Computed values

We ran DFT-PBEsol on Ga₇AlP₂As₆ [R3, rhombohedral] ((0001)-plane biaxial strain: -1.2%) and found that its length of lattice vector a is 9.584 Å, its lattice constant c is 11.98 Å, its ρ is 5.368 g/cm³, its average nearest-neighbor distance is 2.382 Å, its distance from arsenic to the closest atom in its first coordination shell is 2.415 Å and its maximum first-shell bond length around arsenic is 2.490 Å.

We ran DFT-r2SCAN on B1 strontia and found that its volume per atom is 17.3 Å³/atom. When it is measured, the volume is 14.99 Å³/atom (diffraction).

We ran DFT-PBEsol on wurtzite aluminum arsenide [P6₃mc, hexagonal] and found that its volume per atom is 22.9 Å³/atom. Experiment gives AlAs (F-43m) a volume of 22.67 Å³/atom (diffraction).

When a 2D sheet of Hf₄P₂TeSe₃Cl₂ is calculated with HSE06@PBE (remark: doubtful: the step to a band edge, which was taken from another method's bands, may not hold here), the electron affinity χ is 4.72 eV.

We ran DFT-r2SCAN on NaFeP₂O₇ [P2₁, monoclinic] and found that its maximum atom-resolved spin moment is 4.230 μB.

When HfRhGe [P6̄2m, hexagonal] ((0001)-plane biaxial strain: +2%) is calculated with DFT-PBEsol, the density of electronic states g(E) within roughly 0.2 eV on either side of the Fermi level is 0.782 states/eV per atom and the average in-plane stress (σ_xx + σ_yy)/2 (tensile > 0) is 3.740 GPa.

When YGa₃N₄ [Pmmm, orthorhombic] (keeping the YIn₃N₄ lattice) is calculated with DFT-PBEsol (remark: doubtful), the density of electronic states g(E) within roughly 0.2 eV on either side of the Fermi level is 0.145 states/eV per atom.

We ran DFT-PBEsol on YAlN₂ [P3m1, trigonal] (remark: without LO-TO splitting) and found that its highest-frequency Γ mode without LO–TO splitting is 705 cm-1.

We ran Stillinger-Weber (force field) on a sheet of MoSe2 (-1.2% uniaxial strain in its plane, at right angles to a shortest lattice vector) and found that its strain energy per atom is 1.485 meV per atom and its uniaxial stress (tension positive) is -1.255 N/m.

We ran DFT-HSE06 on a sheet of GeSe2 (+3.2% biaxial strain in its plane) and found that its ionization potential (IP) is 6.46 eV.

When ordered W₀.₇₅Mo₀.₂₅Se₂ [Pmm2, orthorhombic] (+3% biaxial strain parallel to (010), zero out-of-plane strain) is calculated with GFN1-xTB (tight binding), the CBM effective mass is 0.85 mₑ.

When TaPbSe₂ [P6̄m2, hexagonal] (under +6.75% shear between [0001] and [11̄00]) is calculated with DFT (LDA), the density of electronic states g(E) within roughly 0.2 eV on either side of the Fermi level is 0.444 states/eV per atom and the Fermi-surface average of v_F is 4.784 10⁵ m/s.